First-principles data

At the r2SCAN+rVV10 level, PtSe4W (R-3m, #166) shows a cell parameter a of 3.538 Å, a cell length c of 36.70 Å, a mass density of 8.703 g/cc and a mean NN distance of 2.529 Å.
According to hybrid DFT (HSE06), AsB2Sb (Cm, #8) has a cell parameter a of 13.15 Å, a b of 3.522 Å, a cell length c of 8.446 Å, a mass density of 5.785 g/cc, a mean NN distance of 2.117 Å and a lattice angle β of the conventional cell of 106.0 °.
According to DFT-PBEsol, GeMn3 (Pm-3m, #221) (parallel spin alignment) has a cell parameter a of 3.595 Å, a mass density of 8.490 g/cc and a mean NN distance of 2.542 Å.
At the DFT-PBEsol level, Co4MnTe6 (R-3, #148) (biaxially strained by -3% in the (0001) plane) (remark: not the ground state) shows a cell parameter a of 6.505 Å, a cell length c of 16.34 Å, a mass density of 8.787 g/cc, a mean NN distance of 2.530 Å, a smallest first-neighbour distance of tellurium of 2.512 Å and a maximum first-shell bond length around tellurium of 2.621 Å.
According to HSE06+D3, C26H10F2N4S2 (P-1) (at 3 GPa) has a cell parameter a of 6.673 Å, a b of 7.513 Å, a cell length c of 8.767 Å, a mass density of 1.843 g/cc, a mean NN distance of 1.215 Å and a smallest first-neighbour distance of hydrogen of 1.075 Å. Measurements on C26H10F2N4S2 (P-1) find a = 7.163, b = 7.947, c = 9.111 Å (single crystal, 294 K, single-crystal X-ray diffraction, on the paper's own axes).
According to DFT (r2SCAN), CuHfPb (Pnma, #62) (biaxially strained by +1% in the (100) plane) has a cell parameter a of 6.809 Å, a b of 4.040 Å, a cell length c of 8.537 Å, a mass density of 12.70 g/cc, a mean NN distance of 2.697 Å and a smallest first-neighbour distance of hafnium of 2.787 Å.
At the r2SCAN+D3(BJ) level, S5Sn3Te3Zr (P3m1, #156) (pressurized to 1 GPa) shows a cell parameter a of 3.782 Å, a cell length c of 24.65 Å, a mass density of 5.386 g/cc, a mean NN distance of 2.667 Å, a smallest first-neighbour distance of zirconium of 2.546 Å and a maximum first-shell bond length around zirconium of 2.546 Å.
At the DFT (r2SCAN) level, CaIn2O6Si (Cc, #9) (pressurized to 8 GPa) shows a cell parameter a of 10.60 Å, a b of 8.835 Å, a cell length c of 5.480 Å, a mass density of 5.370 g/cc, a mean NN distance of 1.881 Å and a smallest first-neighbour distance of oxygen of 1.608 Å.
According to DFT (r2SCAN), W5Al2C3 (R-3m) (at 15 GPa) has a cell parameter a of 2.963 Å, a cell length c of 47.76 Å, a mass density of 13.85 g/cc, a mean NN distance of 2.221 Å, a smallest first-neighbour distance of tungsten of 2.081 Å and a maximum first-shell bond length around tungsten of 2.153 Å.
At the DFT (r2SCAN) level, MoNb10 (C2/m, #12) (pressurized to 8 GPa) shows a cell parameter a of 13.31 Å, a b of 4.623 Å, a cell length c of 7.007 Å, a mass density of 9.077 g/cc, a mean NN distance of 2.755 Å and a smallest first-neighbour distance of molybdenum of 2.735 Å.
According to DFT (r2SCAN), CoCuInSb (P2/m) (+1.6% uniaxial strain along [010]) has a cell parameter a of 5.016 Å, a b of 4.030 Å, a cell length c of 7.007 Å, a mass density of 8.424 g/cc, a mean NN distance of 2.553 Å and a smallest first-neighbour distance of copper of 2.508 Å.
At the DFT (r2SCAN) level, PdSn3 (Pmmn, #59) (biaxially strained by +0.5% in the (001) plane) shows a cell parameter a of 3.542 Å, a b of 6.042 Å, a cell length c of 8.786 Å, a mass density of 8.169 g/cc, a mean NN distance of 2.781 Å and a smallest first-neighbour distance of palladium of 2.758 Å.
According to DFT (r2SCAN), Ag4ScSr2YZn4 (C2/m, #12) has a cell parameter a of 17.05 Å, a b of 4.572 Å, a cell length c of 7.931 Å, a mass density of 6.078 g/cc, a mean NN distance of 2.817 Å and a lattice angle β of the conventional cell of 117.7 °.
At the DFT (r2SCAN) level, ordered In0.25Ga0.75P0.25Sb0.75 (Amm2, #38) (biaxially strained by +3% in the (100) plane) shows a cell parameter a of 4.240 Å, a b of 8.827 Å, a cell length c of 12.52 Å, a mass density of 5.106 g/cc, a mean NN distance of 2.579 Å and a smallest first-neighbour distance of antimony of 2.653 Å.
According to DFT (r2SCAN), Cu2MgY (P63/mmc, #194) has a cell parameter a of 4.516 Å, a cell length c of 8.386 Å, a mass density of 5.389 g/cc and a mean NN distance of 2.739 Å.
According to DFT (r2SCAN), Ni3Te2 (Cmcm, #63) has a cell parameter a of 3.749 Å, a b of 12.32 Å, a cell length c of 7.071 Å, a mass density of 8.771 g/cc and a mean NN distance of 2.542 Å.